Q: What does HSE06 give for Ti8PbGe3 [Imm2] (at 2.5 GPa)?
A: The V/N is 16.0 Å3/atom.

Task: estimate the PBEsol result for double perovskite TaScBa₂O₆ [#225].
Answer: ΔEf -3.33 eV atom⁻¹

Q: What does PBEsol give for GaIn₂Sc₂N₅ [#12]?
A: The elastic-constant Debye temperature TD is 614.8 K.

Q: What does revTPSS give for NiRuMo₂ [#25]?
A: The ΔEf is 0.04 eV atom⁻¹.

Q: What does MACE-MPA-0 (machine-learned potential) give for PdPt₆Ti [#123] (-2% (001) biaxial strain)?
A: The lowest q = 0 optical phonon frequency ν_opt (minus sign if imaginary) is 76.48 cm-1.

Q: What does rVV10 give for VMnSe₄ [#10]?
A: The DOS near EF (about ±0.4 eV) is 0.553 states/eV per atom, the spin polarization near EF is 50.20 %, the maximum zone-centre phonon frequency ω_max of the modelled cell is 265.1 cm-1, the highest spin magnetic moment among all atomic sites is 3.046 Bohr magnetons and the mixing energy relative to MnSe₂ and VSe₂ in the P3̄m1 structure is 12.06 meV atom⁻¹.

Task: estimate the r²SCAN result for B7AlN4P4 [P3m1].
Answer: V/N 9.4 Å3/atom

Q: What does HSEsol give for rhombohedral nickel carbide (-1% strain applied along the [112̄0] axis)?
A: The DOS near EF (about ±0.2 eV) is 0.362 states/eV per atom, the elastic strain energy is 0.378 meV atom⁻¹ and the uniaxial stress (tension positive) is -1.511 GPa.

Q: What does vdW-DF3-opt1 give for K₂RbP [#225]?
A: The ΔEf is -0.29 eV atom⁻¹.

Task: estimate the PET-OMat-S (machine-learned potential) result for Co₂LiGe [#139].
Answer: V/N 11.0 Å3/atom
As measured, Co2LiGe (Fm-3m) has a volume of 11.41 Å³/atom (diffraction).

Task: estimate the HSE06 result for Ti₂SnCaO₆ [#38].
Answer: calculated electronic band gap 2.83 eV

Q: What does PBEsol give for SnCs₂BrCl₃I₂ [#42]?
A: The me* is 0.35 m_e.

Q: What does r2SCAN+D3(BJ)-ATM give for Rb₂Cs₂OI₂ [#139]?
A: The V/N is 42.5 Å3/atom.

Q: What does PBEsol give for Mg₄S₂SeTe [#12] (remark: doubtful)?
A: The me* is 0.29 m_e.

Q: What does LDA+U give for orthorhombic CuGeO3 [Pmma] (-1.5% uniaxial strain along [010]) (remark: not the ground state)?
A: The magnetic moment is 0.20 Bohr magnetons per atom.

Task: estimate the GFN1-xTB (tight binding) result for zinc-blende aluminum arsenide (+3% strain applied along the [110] axis).
Answer: elastic strain energy 4.179 meV atom⁻¹ and uniaxial stress (tension positive) 2.003 GPa

Q: What does PET-OMat-S (machine-learned potential) give for Al₂GaAs₂Sb [#8]?
A: The V/N is 25.7 Å3/atom.

Q: What does r²SCAN give for Al₄S₂TeSe₃ [#1]?
A: The me* is 0.39 m_e.

Q: What does SCAN give for Ti2S4Br3Cl [P1]?
A: The harmonic mean of the directional hole effective masses is 1.686 m_e.

Q: What does r2SCAN+SOC give for PbHg₂SSe₂ [#156]?
A: The ΔEf is -0.28 eV atom⁻¹.

Q: What does r²SCAN give for In₂B₃P₄As [#160]?
A: The lowest q = 0 optical phonon frequency ν_opt (minus sign if imaginary) is 37.40 cm-1.

Task: estimate the PBEsol result for Pd₃Sc₂Ca [#123].
Answer: K0 90 GPa

Q: What does r²SCAN give for Na2KAt3 [P-3m1]?
A: The me* is 0.23 m_e.

Task: estimate the LDA result for open-framework silicon (Si24) (-0.5% (010) biaxial strain).
Answer: lowest q = 0 optical phonon frequency ν_opt (minus sign if imaginary) 52.59 cm-1

Task: estimate the PBEsol result for Co₅NiTi [#123] (using the TiNiPt₅ cell parameters) (remark: doubtful).
Answer: magnetic moment 1.15 Bohr magnetons per atom

Task: estimate the r²SCAN result for Sc₂CdS₄ [#111].
Answer: V/N 26.5 Å3/atom

Task: estimate the HSE06 result for CrB-type niobium monoboride [#63] (+1.6% biaxial strain in (001), no Poisson relaxation).
Answer: DOS near EF (about ±0.2 eV) 0.216 states/eV per atom, average Fermi velocity 6.336 10⁵ m/s, elastic strain energy 12.09 meV atom⁻¹ and average in-plane stress (tensile positive) 10.24 GPa

Task: estimate the r2SCAN+rVV10+SOC result for In₃P₂Sb [#156].
Answer: V/N 28.4 Å3/atom

Task: estimate the HISS result for 2H-NbSe2 [P63/mmc] (+3% shear strain between [1-100] and [0001]).
Answer: calculated electronic band gap 0.00 eV
Experimentally, unstrained NbSe2 (2H, P63/mmc) has a band gap of 0 eV (a metal, no gap).

Q: What does PBEsol give for Zn₃Mg₂Se₄Te [#160] (uniaxially strained by -3.6% along [11̄00], zero transverse strain)?
A: The lowest q = 0 optical phonon frequency ν_opt (minus sign if imaginary) is 19.58 cm-1.

Task: estimate the HSE06 result for ZnMgSeS [#1] (+1.2% (001) biaxial strain).
Answer: calculated Eg^dir 2.911 eV

Task: estimate the DD-r2SCANH result for Ga₃AlO₆ [#8].
Answer: calculated electronic band gap 5.93 eV
Experimentally, Al0.5Ga1.5O3 (alloy, monoclinic beta, C2/m) has a band gap of 5.15 eV (film, XPS energy loss onset).